Computed values

We ran r2SCAN+D3(BJ) on monoclinic Se10 Sn3 V2 (C2/m) and found that its lattice parameter along the a axis is 13.74 angstrom, its b lattice parameter is 3.665 angstrom, its length of lattice vector c is 14.51 angstrom, its calculated density is 5.679 g/cm3, its mean NN distance is 2.578 angstrom and its lattice angle β of the conventional cell is 93.07 degrees.

When O incorporated on the N sublattice in triclinic C4 Co1 Hg1 N4 Se4 (P1) (1 of 8 replaced) is calculated with DFT-r2SCAN, the lattice parameter along the a axis is 4.840 angstrom, the b lattice parameter is 8.361 angstrom, the length of lattice vector c is 8.334 angstrom, the average distance from the impurity site to its closest neighbour is 1.159 angstrom and the relative change in volume per atom is -0.203 %.

We ran DFT-r2SCAN on sodalite-type tetracalcium trialuminate and found that its lattice parameter along the a axis is 8.809 angstrom. Experiment gives Ca4Al6O13 (I-43m) a = 8.86 Å (X-ray diffraction).

We ran DFT-r2SCAN on a substitutional Zr atom in hcp yttrium (P63/mmc) (1 of 36 replaced) and found that its lattice parameter along the a axis is 3.670 angstrom, its length of lattice vector c is 5.674 angstrom, its average distance from the dopant site to its 12 nearest neighbors is 3.532 angstrom and its relative change in volume per atom is -1.013 %.

When Mn substituting for Cu in LaNi4Cu (P-6m2) (1 in 6) is calculated with DFT-r2SCAN, the lattice parameter along the a axis is 5.012 angstrom, the length of lattice vector c is 3.943 angstrom, the average distance from the dopant site to its 6 nearest neighbors is 2.466 angstrom and the relative change in volume per atom is 0.602 %.

When Na2NiO3 (C2/m) is calculated with DFT-HSE06, the lattice parameter along the a axis is 5.118 angstrom, the b lattice parameter is 8.879 angstrom, the length of lattice vector c is 5.568 angstrom, the calculated density is 4.226 g/cm3, the mean NN distance is 2.007 angstrom and the lattice angle β of the conventional cell is 108.5 degrees.

When Ge incorporated on the Ga sublattice in orthorhombic Al3 As2 Ga1 P2 (Cmm2) (1 of 4 replaced) is calculated with DFT-r2SCAN, the lattice parameter along the a axis is 7.874 angstrom, the b lattice parameter is 7.914 angstrom, the length of lattice vector c is 5.583 angstrom, the average distance from the dopant site to its 4 nearest neighbors is 2.466 angstrom and the relative change in volume per atom is 0.501 %.

When trigonal Al3 Co1 Cu6 (P3m1) is calculated with DFT-r2SCAN, the lattice parameter along the a axis is 2.660 angstrom and the length of lattice vector c is 20.36 angstrom.